Calculated properties

Hg2Zn2S3Se (space group P3m1) by WC → V/N 23 Å^3/atom
ZnSiS3 (space group R3c) by DFT (PBE) → V/N 17 Å^3/atom
La2V2O9 (space group C2/m), at a pressure of 2.5 GPa by SevenNet-l3i5 (machine-learned potential) → V/N 13 Å^3/atom
Lu2Fe17C3 (space group R-3m) by DFT (PBE) → V/N 12 Å^3/atom
Al5Co2MnPtIr (space group Pm) by PET-OMat-S (machine-learned potential) → V/N 13 Å^3/atom
ferroelectric orthorhombic HfO2 by MACE-MPA-0 (machine-learned potential) → V/N 11 Å^3/atom; vs measured: HfO2 (P21/c): volume 11.53 Å³/atom (diffraction)
Al4PAs3 (space group R3m) by DFT (PBEsol) → V/N 22 Å^3/atom
cubic PbTiO3 by revPBE → V/N 13 Å^3/atom; vs measured: PbTiO3 (P4mm): volume 12.62 Å³/atom (298 K, diffraction)